CaMg<sub>2</sub>N<sub>2</sub> (calcium magnesium nitride) in P-3m1, No. 164 / PET-OMAD-S (machine-learned potential) / mean lattice thermal conductivity at 300 K: 14.75 W/(m K) / lattice thermal conductivity across the c axis at 300 K: 15.78 W/(m K) / lattice thermal conductivity along the c axis at 300 K: 12.70 W/(m K) / mean lattice thermal conductivity at 300 K with a single isotope of each element: 15.16 W/(m K)
MgZn<sub>2</sub>O<sub>3</sub> (magnesium zinc oxide) in I-4m2, No. 119, under 6 GPa pressure / PET-OMat-S (machine-learned potential) / mean lattice thermal conductivity at 300 K: 34.53 W/(m K) / lattice thermal conductivity across the c axis at 300 K: 38.52 W/(m K) / mean lattice thermal conductivity at 300 K with a single isotope of each element: 37.54 W/(m K)
Sn<sub>2</sub>Ge<sub>3</sub>SiN<sub>8</sub> in R3m, No. 160, uniaxially strained by -1.5% along [0001] / PET-OMat-S (machine-learned potential) / mean lattice thermal conductivity at 300 K: 13.14 W/(m K) / lattice thermal conductivity across the c axis at 300 K: 11.95 W/(m K) / lattice thermal conductivity along the c axis at 300 K: 15.52 W/(m K) / mean lattice thermal conductivity at 300 K with a single isotope of each element: 13.74 W/(m K)
Hg<sub>2</sub>AgInSe<sub>4</sub> (mercury silver indium selenide) in I-42m, No. 121 / GGA-PBEsol (remark: doubtful) / mean lattice thermal conductivity at 300 K: 0.924 W/(m K) / lattice thermal conductivity across the c axis at 300 K: 0.962 W/(m K) / lattice thermal conductivity along the c axis at 300 K: 0.849 W/(m K) / mean lattice thermal conductivity at 300 K with a single isotope of each element: 0.926 W/(m K)
ordered Hg<sub>0.375</sub>Zn<sub>0.625</sub>S in P3m1, No. 156 / r²SCAN (remark: doubtful) / mean lattice thermal conductivity at 300 K: 1.139 W/(m K) / lattice thermal conductivity along the c axis at 300 K: 0.269 W/(m K)
Sr<sub>2</sub>CN<sub>2</sub>Cl<sub>2</sub> in C2/m, No. 12 / PET-OMAD-S (machine-learned potential) / mean lattice thermal conductivity at 300 K: 3.878 W/(m K) / mean lattice thermal conductivity at 300 K with a single isotope of each element: 3.910 W/(m K)
BaO (barium oxide) in P6<sub>3</sub>/mmc, No. 194 / r²SCAN (remark: doubtful) / mean lattice thermal conductivity at 300 K: 6.801 W/(m K) / mean lattice thermal conductivity at 300 K with a single isotope of each element: 6.818 W/(m K) [observed: BaO (Fm-3m): thermal conductivity 2.3 W/(m K) (300 K)]
rhombohedral LaAlO<sub>3</sub> in R-3c, No. 167 / GGA-PBEsol / mean lattice thermal conductivity at 300 K: 8.183 W/(m K) / lattice thermal conductivity across the c axis at 300 K: 7.523 W/(m K) / lattice thermal conductivity along the c axis at 300 K: 9.502 W/(m K) / mean lattice thermal conductivity at 300 K with a single isotope of each element: 8.190 W/(m K) [observed: thermal conductivity 11.5 W/(m K) (295 K, dc heated bar), thermal conductivity 0.32 W/(cm K) (single crystal, substrate at superconducting YBCO bolometer operating temperature)]
MgTe (magnesium telluride) in F-43m, No. 216, uniaxially strained by +1% along [110] / PET-OMAD-S (machine-learned potential) / mean lattice thermal conductivity at 300 K: 9.854 W/(m K) / mean lattice thermal conductivity at 300 K with a single isotope of each element: 10.16 W/(m K)
ordered Mg<sub>0.75</sub>Hg<sub>0.25</sub>Te in P-43m, No. 215, under 4 GPa pressure / GGA-PBEsol / mean lattice thermal conductivity at 300 K: 0.534 W/(m K) / mean lattice thermal conductivity at 300 K with a single isotope of each element: 0.534 W/(m K)
ordered Hf<sub>0.5</sub>Zr<sub>0.5</sub>O<sub>2</sub> in C2/m, No. 12 / PET-OMat-S (machine-learned potential) / mean lattice thermal conductivity at 300 K: 10.51 W/(m K) / mean lattice thermal conductivity at 300 K with a single isotope of each element: 10.56 W/(m K)
ZrS<sub>2</sub> (zirconium sulfide) in P6<sub>3</sub>mc, No. 186 / r2SCAN+D3(BJ) / mean lattice thermal conductivity at 300 K: 11.04 W/(m K) / lattice thermal conductivity across the c axis at 300 K: 15.24 W/(m K) / lattice thermal conductivity along the c axis at 300 K: 2.640 W/(m K) / mean lattice thermal conductivity at 300 K with a single isotope of each element: 11.23 W/(m K) [observed: ZrS2 (P-3m1): thermal conductivity 2.22 W/(m K)]
alpha-PtO<sub>2</sub> in P6<sub>3</sub>mc, No. 186, -2% biaxial strain parallel to (0001) / PET-OMat-S+D3(BJ) (machine-learned potential) / mean lattice thermal conductivity at 300 K: 329.1 W/(m K) / lattice thermal conductivity across the c axis at 300 K: 492.5 W/(m K) / lattice thermal conductivity along the c axis at 300 K: 2.335 W/(m K) / mean lattice thermal conductivity at 300 K with a single isotope of each element: 358.0 W/(m K)
Al<sub>2</sub>B<sub>3</sub>N<sub>5</sub> in Imm2, No. 44, under 6 GPa pressure / PET-OMat-S+D3(BJ) (machine-learned potential) / mean lattice thermal conductivity at 300 K: 110.4 W/(m K) / mean lattice thermal conductivity at 300 K with a single isotope of each element: 114.4 W/(m K)
AlBP<sub>2</sub> in P-4m2, No. 115, -0.5% biaxial strain parallel to (001) / PET-OMAD-S (machine-learned potential) / mean lattice thermal conductivity at 300 K: 96.96 W/(m K) / lattice thermal conductivity across the c axis at 300 K: 105.6 W/(m K) / lattice thermal conductivity along the c axis at 300 K: 79.70 W/(m K) / mean lattice thermal conductivity at 300 K with a single isotope of each element: 98.36 W/(m K)
SnGeSi<sub>4</sub> in I-4m2, No. 119, applied [110]–[001] shear of +3.6% / GGA-PBEsol (remark: doubtful: two programs disagree under PBEsol) / mean lattice thermal conductivity at 300 K: 31.59 W/(m K) / lattice thermal conductivity along the c axis at 300 K: 22.32 W/(m K) / mean lattice thermal conductivity at 300 K with a single isotope of each element: 35.20 W/(m K)